Q: What does r2SCAN meta-GGA give for Cd3BeS3Se (space group R3m)?
A: The cell volume per atom is 23.0 Å^3/atom.

As measured, unstrained AlAs (F-43m) has a volume of 22.67 Å³/atom (diffraction).
Q: What does GFN1-xTB (tight binding) give for NaCl-type AlAs (ε$_{biax}$ = -3% in the (001) plane)?
A: The cell volume per atom is 15.7 Å^3/atom.

In the lab, Hf (P63/mmc) at ambient pressure shows a volume of 22.35 Å³/atom (diffraction).
Task: estimate the DFT (PBE) result for alpha-Hf (4.5 GPa).
Answer: cell volume per atom 21.7 Å^3/atom

Q: What does DFT (PBEsol) give for Hg2PF (space group R3m)?
A: The cell volume per atom is 23.1 Å^3/atom.

Q: What does Stillinger-Weber (force field) give for Zn$_5$S$_3$Se$_2$ (space group R3m, No. 160) (uniaxially strained by -1.2% along [1$\bar{1}$00])?
A: The cell volume per atom is 20.9 Å^3/atom.

Q: What does DFT (PBEsol) give for LaTaN2O (space group Fmmm)?
A: The cell volume per atom is 12.9 Å^3/atom.

Task: estimate the PET-OMAD-S (machine-learned potential) result for Sn$_3$Si$_7$C$_2$ (space group P3m1, No. 156).
Answer: cell volume per atom 20.8 Å^3/atom

Q: What does DFT-LDA give for ScBN2 (space group Pmn21)?
A: The cell volume per atom is 8.4 Å^3/atom.

Q: What does PW91 give for GaAlB$_2$N$_4$ (space group P1, No. 1) (54% unlike-species pairs, P1 ordering)?
A: The cell volume per atom is 8.7 Å^3/atom.

As measured, unstrained CuInSe2 (I-42d) has a volume of 24.24 Å³/atom (diffraction).
Task: estimate the DFT (PBE) result for chalcopyrite CuInSe$_2$ (space group I$\bar{4}$2d, No. 122) (uniaxially strained by +2.25% along [110]).
Answer: cell volume per atom 25.7 Å^3/atom

When NbSi2 (P6222) is measured, the volume is 14.60 Å³/atom (diffraction).
Q: What does DFT (PBEsol) give for C11b NbSi$_2$?
A: The cell volume per atom is 14.5 Å^3/atom.

Task: estimate the DFT (PBE) result for In7PAs3Sb3 (space group Imm2) (-2% biaxial strain in the (001) plane).
Answer: cell volume per atom 31.4 Å^3/atom

Task: estimate the DFT-LDA result for Sn$_4$S$_5$Se$_2$Te (space group Cm, No. 8) (ε$_{biax}$ = +1.5% in the (001) plane).
Answer: cell volume per atom 25.3 Å^3/atom

When BiPO4 (P21/m) at ambient pressure is measured, the volume is 13.44 Å³/atom (diffraction).
Q: What does PET-OMAD-S (machine-learned potential) give for BiPO$_4$ (space group Cmcm, No. 63) (3 GPa)?
A: The cell volume per atom is 12.9 Å^3/atom.

Q: What does DFT (PBE) give for ScNbO$_4$ (space group Cmmm, No. 65) (uniaxially strained by +3% along [010])?
A: The cell volume per atom is 12.4 Å^3/atom.

Q: What does DFT (PBEsol) give for Lu$_4$PdGe$_8$ (space group Pmm2, No. 25) (2.5 GPa)?
A: The cell volume per atom is 18.5 Å^3/atom.

As measured, unstrained GeO2 (P42/mnm) has a volume of 9.20 Å³/atom (diffraction).
Q: What does WC give for rutile GeO2 (space group P42/mnm) (+1.6% uniaxial strain along [100])?
A: The cell volume per atom is 9.7 Å^3/atom.

As measured, Ni2Si (P63/mmc) has a volume of 10.51 Å³/atom (diffraction).
Q: What does DFT (PBEsol) give for theta-Ni2Si (space group P63/mmc)?
A: The cell volume per atom is 10.6 Å^3/atom.

Task: estimate the CHGNet 0.3.0 (machine-learned potential) result for GeSi$_3$ (space group P3m1, No. 156) (ε$_{biax}$ = -3% in the (0001) plane).
Answer: cell volume per atom 20.6 Å^3/atom

Task: estimate the DFT (PBE) result for V$_4$Ni$_4$SnSi$_3$ (space group P$\bar{4}$3m, No. 215) (uniaxially strained by -0.8% along [111]).
Answer: cell volume per atom 14.5 Å^3/atom

In experiments on unstrained SrTiO3 (I4/mcm), the volume is 11.84 Å³/atom (diffraction).
Q: What does rigid-ion Morse (force field) give for tetragonal SrTiO$_3$ (ε$_{biax}$ = +1.5% in the (001) plane) (remark: doubtful)?
A: The cell volume per atom is 12.3 Å^3/atom.

Q: What does DFT (PBE) give for CuLi$_2$F$_3$ (space group I4/mmm, No. 139)?
A: The cell volume per atom is 10.4 Å^3/atom.

Task: estimate the PET-OMat-S+D3(BJ) (machine-learned potential) result for LiAgGa2S4 (space group I-42m).
Answer: cell volume per atom 20.2 Å^3/atom

Q: What does DFT (PBE) give for SrPbZr2O6 (space group P4/mmm)?
A: The cell volume per atom is 14.6 Å^3/atom.

Task: estimate the r2SCAN meta-GGA result for Nb$_2$CSi (space group Pmmn, No. 59).
Answer: cell volume per atom 14.2 Å^3/atom

Task: estimate the DFT (PBE) result for In$_2$Ga$_3$Al$_3$N$_8$ (space group Cm, No. 8) (uniaxially strained by +0.5% along [001]).
Answer: cell volume per atom 12.4 Å^3/atom

Task: estimate the DFT (PBE) result for GeSiO$_4$ (space group C2, No. 5) (ε$_{biax}$ = +3% in the (010) plane).
Answer: cell volume per atom 17.1 Å^3/atom

Experiment gives Lu (P63/mmc) a volume of 29.69 Å³/atom (diffraction).
Task: estimate the DFT (PBEsol) result for Lu (space group P6$_3$/mmc, No. 194).
Answer: cell volume per atom 27.5 Å^3/atom

Q: What does Stillinger-Weber (force field) give for CdHgTe$_2$ (space group P3m1, No. 156) (38% unlike-species pairs, P3m1 ordering)?
A: The cell volume per atom is 33.8 Å^3/atom.

Task: estimate the SevenNet-l3i5 (machine-learned potential) result for BaCaHfZrO$_6$ (space group Pmmm, No. 47).
Answer: cell volume per atom 14.6 Å^3/atom

Task: estimate the r2SCAN meta-GGA result for TiMoN$_2$ (space group P6$_3$/mmc, No. 194) (12 GPa).
Answer: cell volume per atom 9.5 Å^3/atom

As measured, ZnSe (F-43m) has a volume of 22.55 Å³/atom (diffraction).
Q: What does Stillinger-Weber (force field) give for ZnSe (space group P6$_2$22, No. 180)?
A: The cell volume per atom is 21.7 Å^3/atom.